DFT results

tetragonal TaNi3 | r²SCAN+rVV10 | volume 12 Å³ per atom; vs experimental value: volume = 12.26 Å³/atom (diffraction)
BaTa2O6 (space group P-31m) | DFT (r2SCAN) | magnetic moment 0.0 μB per atom
Ba2AgO2Br (space group R-3m), (10-14) surface | r²SCAN+rVV10 | surface energy 0.5 J/m²
orthorhombic RuB2 | r²SCAN+rVV10 | volume 9 Å³ per atom; vs experimental value: volume = 8.97 Å³/atom (diffraction)